DFT results

Mo2Co3RhCu2 (C222) / GGA-PBEsol (remark: doubtful: it relaxed to a cell whose proportions differ from the given one's by over 8%) / electronic DOS in a window of about ±0.4 eV centered on the Fermi energy 0.777 states/eV per atom / modulus of rigidity (Hill average) 107.2 GPa / Young's modulus (Voigt–Reuss–Hill average) 283.3 GPa / highest zone-center phonon frequency of the computed cell 270.3 cm^-1 / alloy formation enthalpy from the I4/mmm parent compounds MoRh2Cu and MoCo2Cu 19.72 meV atom⁻¹ / Poisson's ratio (Voigt–Reuss–Hill average) 0.321
KLiCrO4 (I-4) / HLE16 (remark: doubtful) / me* 8.63 m_0
Y3Ru2Au (P4/mmm), substitutional Cd on the Au site (Cd_Au), on 1 of 4 sublattice sites / optB86b-vdW / electronic DOS in a window of about ±0.4 eV centered on the Fermi energy 0.541 states/eV per atom
BaAuAl6 (P4/mmm), neutral Au-on-Al antisite (Au_Al) (5-fold site), supercell of 32 atoms / r²SCAN / electronic DOS in a window of about ±0.4 eV centered on the Fermi energy 0.252 states/eV per atom
ZrCo2P2 (I4/mmm), (100) surface plane, 3.7 Å thin film / MACE-MPA-0 (machine-learned potential) / specific surface energy 1.71 J/m2
Bi2Te2Se (P21/m) / HSE / ΔEf -0.23 eV per atom [observed: Bi2Te2Se (R-3m): formation enthalpy = -101.6 kJ/mol (powder, 298 K, EMF of concentration cells)]
FeCo4Ni (P3m1), (11-20) surface, 3.7 Å film / r²SCAN / largest atomic spin magnetic moment 3.204 μ_B
V6MoAl (Pm-3), substitutional Ge on the Al site (Ge_Al), on 1 of 4 sublattice sites / GGA-PBEsol / electronic DOS in a window of about ±0.4 eV centered on the Fermi energy 1.019 states/eV per atom
SrCu7O12 (Im-3), neutral vacancy on the O sublattice (V_O), 40-atom host supercell, chemical potentials taken from the elemental phases / GGA-PBEsol / energy of formation 0.85 eV
PtS2Cl2 (C2/m), sheet, number of layers: 3 / r2SCAN+rVV10 / calculated band gap Eg 0.85 eV
AlN (F-43m), Cr substituting for Al, 1 in 27 / PBEsol+DMFT / largest lasting magnetic moment of any d shell in the paramagnetic regime 2.812 μ_B / maximum equal-time d-shell moment 3.007 μ_B
Ca2CoPtN (P4/mmm), neutral Co-on-Pt antisite (Co_Pt), supercell of 30 atoms / r²SCAN (remark: doubtful) / degree of spin polarisation around EF -51.28 % / total magnetic moment per cell 5.212 μ_B / largest atomic spin magnetic moment 1.956 μ_B